Compound	Space group	System	measured	Theory	Remark	Result
Bi1 Ge1 Se3	R-3, #148	-	-	GW (G₀W₀@HSE06)	-	theoretical minimum vertical band gap 1.306 eV
Ta1 Ti1	P4/nmm, #129	(100)-plane biaxial strain: +3%	-	SCAN	-	D(E) averaged from about 0.2 eV below to about 0.2 eV above EF 1.745 states/eV per atom; average electron speed at the Fermi level 3.203 10⁵ m/s; energy relative to the unstrained structure 15.40 meV atom⁻¹; mean biaxial stress (tension positive) 4.753 GPa
akimotoite (MgSiO3)	R-3	-	MgSiO3 (enstatite, Pbca): band gap = 8.8 eV (300 K, normal-incidence specular reflectance)	B3LYP	-	theoretical minimum vertical band gap 8.728 eV; median optical transition energy 15.96 eV
As2 B3 N1	P3m1, #156	-	-	hybrid DFT (HSE06)	doubtful	theoretical minimum vertical band gap 0.272 eV
In4P3As	R3m	-	-	DFT-PBEsol	-	theoretical band gap 0.21 eV
S	P21/c, #14	(010)-plane biaxial strain: -1%	-	rev-vdW-DF2	doubtful	electron effective mass m* 1.49 mₑ
chalcopyrite CuGaTe2	I-42d	-	band gap = 1.18 eV (chalcopyrite)	GW (G₀W₀@HSE06)	-	theoretical minimum vertical band gap 1.429 eV
delta′-Ti2N	I41/amd, #141	-	-	PBEsol+DMFT	-	largest long-lived d-shell local moment in the paramagnetic state 0.082 μB; largest instantaneous d-electron local moment 1.558 μB; quasiparticle mass enhancement 1.196
CaMn2P2	P-3m1	-	-	PBEsol+SOC	-	net magnetization 0.68 μB/atom
C10H6Br6N2O2	P-1, #2	-	-	rVV10	-	frequency of the lowest Γ-point optical mode (negative values denote imaginary frequencies) 26.87 cm-1
Ti5W4Ir	P4/mmm	-	-	PET-OMAD-S (machine-learned potential)	-	elastic stiffness coefficient c44 46.14 GPa; Poisson's ratio (Voigt–Reuss–Hill average) 0.401; longitudinal sound velocity vl (polycrystalline) 4.380 km s⁻¹; polycrystalline transverse sound velocity 1.784 km s⁻¹; Debye temperature from elastic wave velocities 242.4 K
O12 Sc6 W1	R-3, #148	-	volume = 11.64 Å³/atom (diffraction)	hybrid DFT (HSE06)	-	cell volume per atom 11.4 Å^3/atom
Ag5 Al1 Pd1	P1, #1	at 8 GPa	-	DFT (LDA)	-	D(E) averaged from about 0.2 eV below to about 0.2 eV above EF 0.296 states/eV per atom
As2 Cr1	Pnn2, #34	-	-	N12	-	cell volume per atom 16.0 Å^3/atom
Cd3 Mg1 S2 Se2	R3m, #160	-	-	AM05	-	theoretical minimum vertical band gap 0.873 eV
Cl1 Cu1 La1 O7 Sb2	P4/mmm, #123	at 6 GPa	-	DFT-PBEsol	-	cell volume per atom 14.2 Å^3/atom
Cs2PbHgCl6	P4/mmm	P4/mmm order with 33% unlike pairs	-	DFT-PBEsol	-	cell volume per atom 32.5 Å^3/atom
Sc3Ru2Ga	P4/mmm	-2% biaxial strain in the (001) plane	-	MACE-MPA-0 (machine-learned potential)	-	energy relative to the unstrained structure 9.906 meV atom⁻¹; mean biaxial stress (tension positive) -4.634 GPa
B4 Co1 Fe4 Pt3	Amm2, #38	-	-	DFT-PBEsol	-	heat of formation -0.18 eV/atom
Ge1 O4 Pb2	Pmc21, #26	-	-	DFT-PBEsol	-	theoretical minimum vertical band gap 0.316 eV
Hf3MoS5Te3	P3m1	-	-	hybrid DFT (HSE06)	doubtful: it includes the strain energy of another functional's geometry	heat of formation -1.13 eV/atom
KNbO3	P4mm	+3.6% shear strain between [110] and [001]	-	TPSS	doubtful: the cells may differ in a second way, such as a distortion that only some of them made, so their differences needn't come from the stated change	electron effective mass m* 0.54 mₑ
Ga1 Mg1 Ni1 O4	Imma, #74	-	-	DFT (r2SCAN)	-	cell volume per atom 9.9 Å^3/atom
H8TiN2F6	P-3m1	at 2 GPa	-	HSE06+BSE	-	binding energy Eb of the lowest-energy direct exciton 3.386 eV; energy of the first bright exciton 4.913 eV; absorption edge at α = 10 μm⁻¹ 4.848 eV; power reflection coefficient at 589 nm 5.591 %; RI at 589 nm 1.619
N3I	Cmc21	at 4 GPa	-	DFT (LDA)	-	hole effective mass mh* harmonically averaged over directions 2.206 mₑ
Sc5Cu4Al	P4/mmm	+3% uniaxial strain along [100]	-	DFT-PBEsol	-	D(E) averaged from about 0.2 eV below to about 0.2 eV above EF 0.710 states/eV per atom; energy relative to the unstrained structure 3.608 meV atom⁻¹; stress along the uniaxial loading direction (positive for tension) 2.173 GPa
LiSmS2	Fd-3m	-	-	hybrid DFT (HSE06)	doubtful	theoretical band gap 2.36 eV
C14H8Fe2N6O4S4	P-1	at 2 GPa	-	HSE06+D3	-	net magnetization 0.05 μB/atom
Mg1 O10 P2 V2	C2/m, #12	uniaxial strain ε = +1% along [010]	-	PET-OMat-S (machine-learned potential)	-	cell volume per atom 12.3 Å^3/atom
Al1 Ni4 Si3 Y2	P-4m2, #115	(001)-plane biaxial strain: +0.8%	-	PET-OMat-S (machine-learned potential)	-	energy relative to the unstrained structure 0.883 meV atom⁻¹; mean biaxial stress (tension positive) 1.156 GPa
ZrGeO4	P4/nbm	-1% biaxial strain in the (001) plane	-	r2SCAN+D3(BJ)	-	energy relative to the unstrained structure 3.005 meV atom⁻¹; mean biaxial stress (tension positive) -4.767 GPa
Cr3 Pb3 S1 Te5	Cm, #8	-	-	DFT-PBEsol	-	cell volume per atom 26.2 Å^3/atom